DFT-PBEsol run on Mg2H2SiO5 [Imm2, orthorhombic] finished: theoretical Eg (direct) = 4.609 eV
PET-MAD-S 1.6 (machine-learned potential) run on TaSnS2 [P6_3/mmc, hexagonal] finished: formation enthalpy = -0.97 eV per atom
r2SCAN+D3(BJ) run on Cd2ZnSTe2 [P3m1, trigonal] finished: theoretical VBM–CBM gap = 0.35 eV
DFT-PBEsol run on NiCu4 [R-3m, rhombohedral], +1.2% uniaxial deformation along [0001] finished: theoretical VBM–CBM gap = 0.00 eV; vs measured: unstrained Cu0.8Ni0.2 (alloy): band gap = 0 eV (metallic, no gap)
vdW-DF-C09 run on Co2Cu [I4/mcm, tetragonal] finished: magnetic moment = 1.08 μB per atom
DFT-PBE run on CdCo3O4 [P3m1, trigonal] (remark: not the ground state) finished: formation enthalpy = -0.68 eV per atom
PET-OMat-S (machine-learned potential) run on VHfTaC3 [P-3m1, trigonal], +0.8% uniaxial deformation along [0001] finished: strain energy = 0.816 meV atom⁻¹, longitudinal stress in uniaxial tension (+) or compression (−) = 3.109 GPa
DFT-PBEsol run on InGa2Al3N6 [P3m1, trigonal], -3% uniaxial deformation along [0001] finished: lattice constant a = 3.223 angstrom, c = 15.17 angstrom, ρ = 5.101 g/cc, average nearest-neighbor distance ⟨dNN⟩ = 1.908 angstrom, shortest Al–X distance (X in the first shell) = 1.869 angstrom, d_max from Al to its first coordination shell = 1.931 angstrom
DFT-PBE run on Al3SbAs2O12 [C2, monoclinic], in the unit cell of Al3As2PO12 finished: theoretical Eg (direct) = 3.244 eV
GLLB-SC run on InGaAl4N6 [P3m1], +0.75% biaxial strain in the (0001) plane finished: theoretical Eg (direct) = 2.735 eV
PET-MAD-S 1.6+D3(BJ) (machine-learned potential) run on CdPtBr6 [R-3m, rhombohedral] (remark: without LO-TO splitting) finished: highest-frequency Γ mode without LO–TO splitting = 224 1/cm
DFT-PBEsol run on BiMnO3 [P4mm, tetragonal] finished: magnetic moment = 0.77 μB per atom; vs measured: BiMnO3 (C2/c): net moment = 0.78 μB/atom (at 5 K)
DFT (LDA) run on ordered W0.5Mo0.5Te2 [P-6m2, hexagonal], biaxial ε∥ = -0.75%, (0001) plane finished: hole eff. mass (directional harmonic avg.) = 0.554 mₑ
DFT-PBE run on ordered Sc0.5Al0.5N [P4/mmm, tetragonal], in the unit cell of ScGaN2 finished: B0 = 164 GPa
DFT-PBE run on HfVO4 [Cmmm, orthorhombic] finished: density of states N(E) averaged over approximately EF ± 0.2 eV = 0.500 states/eV per atom, spin polarization near EF = 100 %, largest single-site spin moment (m_max) = 1.028 μ_B
DFT-PBE run on ordered Ba0.5Sr0.5ZrO3 [P4/mmm, tetragonal] finished: atomic volume = 15.0 Å3/atom